Calculated properties

1. chalcopyrite magnesium silicon arsenide: GGA-PBEsol calculated band gap 1.06 eV [measured: band gap = 1.83 eV]
2. Co2SbAsS2 [P21, monoclinic], +3% uniaxial deformation along [001]: MS1 energy relative to the unstrained cell 10.99 meV/atom, uniaxial stress, positive in tension 7.665 GPa
3. Sb2B3P4As [R3m, rhombohedral], in the Al2B3P4As lattice: r²SCAN mean distance to the nearest neighbour 2.072 Å, mean distance from the Sb site to its 4 nearest neighbours 2.460 Å
4. intermetallic MoIr [P-6m2, hexagonal]: PET-MAD-S 1.6 (machine-learned potential) volume 14.8 Å³/atom [measured: MoIr (Pmma): volume = 14.64 Å³/atom (diffraction)]
5. intermetallic TaMo2 [Cmcm, orthorhombic]: GGA-PBEsol bulk modulus 258 GPa
6. silver tetrachloroaurate [C2/c, monoclinic]: r2SCANh calculated band gap 1.51 eV
7. intermetallic Rh3Ni2 [C2/m, monoclinic]: r²SCAN lattice constant a 8.144 Å, lattice constant b 3.680 Å, lattice constant c 5.772 Å, density 11.33 g/cm³, mean distance to the nearest neighbour 2.560 Å, β of the conventional cell 133.7 °
8. rhombohedral C3S, biaxially strained by -2.4% in the (10-10) plane: r²SCAN (remark: without LO-TO splitting) highest zone-center phonon 1004 cm-1
9. Mg3CdTe4 [P-4m2]: DFT-LDA lowest optical phonon at the zone centre (negative if imaginary) 34.31 cm⁻¹
10. intermetallic Ni2CuAuSn8 [I4/mmm, tetragonal]: HISS calculated band gap 0.00 eV
11. WTa2Ge2Si4 [C222, orthorhombic]: BEEF-vdW formation energy -0.25 eV/atom
12. GaAl2As3 [P3m1], on the lattice of InAl2As3: SCAN0 calculated smallest direct gap 2.200 eV
13. MgZn3Si4As8 [P1]: HSE calculated smallest direct gap 1.874 eV
14. Pt8NiPd [P4/m], +1.6% biaxial strain in the (001) plane, other dimensions held: r²SCAN (remark: without LO-TO splitting) highest zone-center phonon 183 cm-1
15. lithium tetraselenophosphate [P-43m, cubic]: SevenNet-0 (machine-learned potential) formation energy -0.79 eV/atom
16. zinc orthogermanate [Imma, orthorhombic]: r²SCAN lowest optical phonon at the zone centre (negative if imaginary) 93.58 cm⁻¹